Computed values

Formula; Space group; measured; Method; Result
ScAl3C3; R3m; -; r²SCAN, of the electrons alone, at long wavelengths; "index of refraction 3.095; linear birefringence 0.012"
BaSbSe2F; P21/m; -; r²SCAN+rVV10; ΔH_f -1.9 eV/atom
orthorhombic thorium orthogermanate; Cmcm; ThGeO4 (I41/amd): refractive index = 1.954 (at 589 nm, along c, polarizing microscope); r²SCAN, of the electrons alone, at long wavelengths; "index of refraction 1.909; linear birefringence 0.069"
monoclinic TlMoO₂F₃; P2₁; -; r2SCAN; "theoretical density 5.69 g/cm³; formation energy ΔE_cp relative to the most competing phases 6 meV atom⁻¹; E_coh per atom 4.63 eV/atom"